DFT results

We ran PBE+D3(BJ) on rhombohedral WTiLi₂F₁₂ (space group R3̄m) ((0001) in-plane biaxial strain of -3%) and found that its calculated band gap is 2.20 eV. When Hg5SSe4 (space group I-4m2) is calculated with WC, the calculated band gap is 0.00 eV. When β-Ge₃N₄ (P63 starting geometry) is calculated with HSE06@PBE, the calculated band gap is 3.60 eV. We ran LDA on orthorhombic NiReP (space group Pnma) (in the MnNiP lattice) and found that its calculated band gap is 0.00 eV. Measurements on SnSSe (alloy, P-3m1) find a band gap of 1.59 eV (nanostructure, diffuse reflectance). We ran PBE0@PBE on trigonal SnSSe (space group P3m1) and found that its calculated band gap is 1.91 eV. When monoclinic HfGeSiO₆ (space group P2) is calculated with mBJ, the calculated band gap is 7.33 eV. When B6N5P (space group P-6m2) is calculated with r²SCAN+D3(BJ), the calculated band gap is 0.48 eV. When monoclinic NbTaAsP (space group Cm) is calculated with PW91, the calculated band gap is 0.00 eV. When trigonal SnZrHfO₆ (space group P3m1) is calculated with GGA-PBE, the calculated band gap is 2.57 eV. We ran HSE06@PBE on a two-dimensional structure of Sn₂ZrS₆ (biaxially strained in plane by -1%) and found that its calculated band gap is 1.85 eV. We ran HSE on tetragonal SnPbO₂S (space group P4/mmm) and found that its calculated band gap is 0.00 eV. When monoclinic Al₃In₂BN₆ (space group Cm) is calculated with GGA-PBE, the calculated band gap is 1.62 eV. We ran rSCAN on hexagonal FeLiN (space group P6₃mc) (uniaxial strain ε = -1.5% along [0001]) and found that its calculated band gap is 0.24 eV. We ran GGA-PBEsol on rhombohedral AlInO₃ (space group R32) and found that its calculated band gap is 2.47 eV. When monoclinic GaIn₂ScN₄ (space group Cm) is calculated with GW (G0W0 from PBE), the calculated band gap is 1.68 eV. Experimentally, Si0.5Ge0.5 (alloy, amorphous) has an optical gap of 1.45 eV (film, hydrogenated a-Si,Ge:H, about 50 at.% Ge, glow discharge, Tauc plot). We ran GGA-PBE on monoclinic SiGe (space group Pm) (under uniaxial strain of +1.6% in the [010] direction, other dimensions fixed) and found that its calculated band gap is 0.17 eV. We ran GGA-PBEsol on rhombohedral GeSi₃ (space group R3m) and found that its calculated band gap is 0.42 eV. When trigonal TiSiC₂ (space group P3m1) is calculated with HSE, the calculated band gap is 1.63 eV. In the lab, LaCl3 (P63/m) shows a band gap of 7.0 eV. When cubic LaCl₃ (space group Fm3̄m) is calculated with HSE, the calculated band gap is 3.81 eV. Experiment gives MoWS2Se2 (alloy, P63/mmc) an optical gap of 1.74 eV (nanostructure, UV-Vis absorbance). We ran LDA on hexagonal MoWS₂Se₂ (space group P6̄m2) and found that its calculated band gap is 0.56 eV. When orthorhombic Te₃MoO₁₂ (space group Pmm2) (in the W₃MoO₁₂ lattice) is calculated with r²SCAN, the calculated band gap is 0.00 eV. When tetragonal PtRuWTi (space group P4mm) is calculated with r²SCAN, the calculated band gap is 0.00 eV. Experiment gives PtGe (phase not stated) a band gap of 0 eV (a metal, no gap). When hexagonal PtGe (space group P6₃/mmc) is calculated with GGA-PBEsol, the calculated band gap is 0.00 eV. We ran LDA on trigonal Cu₃Se₂Te (space group P3m1) ((0001) in-plane biaxial strain of +3%) and found that its calculated band gap is 0.00 eV. In the lab, RbBr (Fm-3m) shows a band gap of 7.7 eV (single crystal). When rocksalt RbBr is calculated with B3LYP, the calculated band gap is 5.92 eV. As measured, unstrained Y2O3 (Ia-3) has a band gap of 5.6 eV (approximate). We ran vdW-DF-cx on Y2O3 (space group Pbcn) (on the lattice of In2O3) and found that its calculated band gap is 4.43 eV. We ran r²SCAN on β-NaS (initial space group P63/mmc) and found that its calculated band gap is 1.59 eV. Measurements on unstrained CsI (CsCl type, Pm-3m) find a band gap of 6.1 eV. When cubic CsI (space group Fm3̄m) ((111) in-plane biaxial strain of +2%) is calculated with GW (G0W0 from PBE), the calculated band gap is 5.92 eV. We ran TPSS on trigonal Al₂PbCGe (space group P3m1) and found that its calculated band gap is 0.00 eV. We ran LDA on orthorhombic Ti₂ZrBa₃O₉ (space group Pmm2) and found that its calculated band gap is 2.06 eV. As measured, Cu2CsBr3 (Cmcm) at ambient pressure has an optical gap of 3.89 eV (powder, photoluminescence excitation peak at room temperature). When orthorhombic Cu₂CsBr₃ (space group Cmcm) (external pressure of 3 GPa) is calculated with HSEsol, the calculated band gap is 3.06 eV. In experiments on Cu3AsSe4 (I-42m), the band gap is 0.88 eV (298 K). We ran vdW-DF-C09 on Cu3AsSe4 (space group I-42m) and found that its calculated band gap is 0.00 eV.